First-principles data

According to PW91, Ni2Co2GeSi3 (Pm) has a DOS within ~0.4 eV of EF of 0.349 states/eV per atom.
According to DFT-LDA, Pt2GeSi (Pmc21) (remark: doubtful: it includes the strain energy of another functional's geometry) has a heat of formation of -0.59 eV per atom.
At the revPBE level, ordered Zr0.5Ti0.5 (P-6m2) (3/3 SL) shows a DOS within ~0.4 eV of EF of 1.270 states/eV per atom.
At the Stillinger-Weber (force field) level, Zn2TeSe (P3m1) shows a K0 of 78 GPa.
At the GGA-PBEsol level, WSiC2 (I-42d) shows a DOS within ~0.4 eV of EF of 0.568 states/eV per atom.
According to GGA-PBEsol, YRbF4 (R-3m) has a calculated Eg of 7.05 eV.
At the GGA-PBEsol level, Ni2Co2SiGe3 (P1) (2/2 SL) shows a DOS within ~0.4 eV of EF of 0.396 states/eV per atom.
According to GGA-PBE, InGaAl2N4 (Pm) (1 + 1 superlattice) has a mean nearest-neighbour (NN) distance of gallium for a coordination number of 4 of 1.991 Å and a mean nearest-neighbour (NN) distance of indium for a coordination number of 4 of 2.134 Å.
According to GGA-PBE, ordered Al0.5In0.5N (R-3m) has a D_calc of 6.580 g/cm3, a mean nearest-neighbour distance of 2.158 Å, an a of 3.103 Å, a c of 15.42 Å and a mean nearest-neighbour (NN) distance of aluminum for a coordination number of 6 of 2.107 Å.
At the DFT-LDA level, a sheet of MoSTe (bilayer, 180° twist, S above a hollow site) shows an adhesion energy between the two layers of 0.186 J m⁻².
According to PET-OMat-S (machine-learned potential), PbGeC2 (P63mc) has a volume of 15.5 Å^3/atom.
At the rVV10 level, CoFeMn (I4mm) (remark: doubtful: the cells may be in different spin or electronic states, so their differences needn't come from the stated change) shows a DOS within ~0.4 eV of EF of 1.513 states/eV per atom, a spin polarization near the Fermi level of -17.65 % and a highest spin moment of any atom of 1.633 μ_B.
According to PBE+D3(BJ), a sheet of indium monosulfide (bilayer, 180° twist, S above a hollow site) has an electron affinity χ of 4.76 eV.
At the DFT-LDA level, Ta2LaCeSe2 (P4mm) shows a heat of formation of -0.59 eV per atom.
According to DFT-LDA, a sheet of Bi2Te2S (two layers, turned 180°, Te over Te) has a calculated Eg of 0.70 eV.
At the HSE level, a sheet of indium monotelluride shows a calculated Eg of 2.35 eV.
According to SevenNet-l3i5 (machine-learned potential), DyLuPt2Bi2 (P-4m2) (1 + 1 superlattice) has a heat of formation of -1.02 eV per atom.
According to GGA-PBEsol, ordered Zr0.5Ti0.5Si (P21/m) has a DOS within ~0.4 eV of EF of 0.371 states/eV per atom.
At the revPBE level, PdFeCoNi (Pmmm) shows a DOS within ~0.4 eV of EF of 0.777 states/eV per atom, a spin polarization near the Fermi level of -61.10 % and a highest spin moment of any atom of 2.961 μ_B.
According to WC, wurtzite aluminum antimonide has a volume of 29.1 Å^3/atom. As measured, AlSb (F-43m) has a volume of 28.86 Å³/atom (diffraction).
According to PBE+D3(BJ), a sheet of NbSeTe (bilayer, 180° twist, Se above a hollow site) has an a of 3.526 Å, a mean nearest-neighbour distance of 2.657 Å, a thickness excluding van der Waals radii of 9.880 Å and a center-to-center interlayer distance of 6.359 Å.
At the revPBE level, lead chloride (Fm-3m) shows a heat of formation of -1.11 eV per atom. As measured, PbCl2 (Pnma) has a formation enthalpy of -359.4 kJ/mol (298 K).
At the GGA-PBEsol level, Zr2SO (P-6m2) shows a volume of 14.6 Å^3/atom.
At the PET-OMat-S (machine-learned potential) level, Ni2YLaC4 (Pmm2) (1/1 SL) shows a heat of formation of -0.34 eV per atom.